We ran BEEF-vdW on Cu3Ba2O4Cl2 (I4/mmm) and found that its formation energy is -1.60 eV per atom.

We ran HSE06 on InKSe2 (C2/c) and found that its formation energy is -1.04 eV per atom.

Measurements on CsH2PO4 (P21/m) find a formation enthalpy of -374 kcal/mol (298 K). We ran PBE on paraelectric CsH2PO4 and found that its formation energy is -1.83 eV per atom.

We ran r²SCAN+rVV10, corrected for spin-orbit coupling on Sn7Ru3 (Im-3m) and found that its formation energy is -0.20 eV per atom.

Measurements on GaTi2 (P63/mmc) find a formation enthalpy of -117 kJ/mol (powder, 298 K, direct synthesis calorimetry). We ran AM05 on GaTi2 (P63/mmc) and found that its formation energy is -0.44 eV per atom.

Measurements on NaSb (P21/c) find a formation enthalpy of -66.11 kJ/mol (selected value of Hultgren et al.). When NaSb (P21/c) is calculated with RPBE, the formation energy is -0.34 eV per atom.

Measurements on CeAl2 (Fd-3m) find a formation enthalpy of -150 kJ/mol (give or take 0.021, at 300 K, by direct isoperibol calorimetry). We ran rVV10 on CeAl2 (Fd-3m) and found that its formation energy is -0.47 eV per atom.

Measurements on MoNa2O4 (Fd-3m) find a formation enthalpy of -1468 kJ/mol, or -2.173 eV/atom (298.15 K, solution calorimetry). We ran r²SCANh on cubic MoNa2O4 and found that its formation energy is -2.22 eV per atom.

In experiments on LaRh (Cmcm), the formation enthalpy is -113 kJ/mol (298 K, high temperature calorimetry). When LaRh (Cmcm) is calculated with vdW-DF2, the formation energy is -0.92 eV per atom.

Experimentally, LiCoO2 (R-3m) has a formation enthalpy of -679.6 kJ/mol (powder, 300 K). We ran r²SCAN+U on layered LiCoO2 (R-3m) and found that its formation energy is -1.70 eV per atom.

Experiment gives CoP3 (Im-3) a formation enthalpy of -65 kcal/mol, or -0.705 eV/atom (298 K). When skutterudite CoP3 is calculated with PBE, the formation energy is -0.53 eV per atom.

We ran vdW-DF3-opt2 on Zn2GeO4 (R-3) and found that its formation energy is -1.68 eV per atom.

When YCsTe3O8 (R-3) is calculated with PBEsol, the formation energy is -1.76 eV per atom.

When Cu2Mg (Fd-3m) is measured, the formation enthalpy is -34.79 kJ/mol (powder, solution calorimetry in liquid aluminium). We ran BEEF-vdW, with its ensemble's spread on C15 Cu2Mg and found that its formation energy is -0.14 eV per atom.

When CrH (P63/mmc) is measured, the formation enthalpy is -6 kJ/mol, or -0.031 eV/atom (298 to 423 K). We ran LAK on anti-NiAs-type CrH and found that its formation energy is 0.08 eV per atom.

We ran HSEsol on AgTlSe2 (P-31m) and found that its formation energy is 0.13 eV per atom.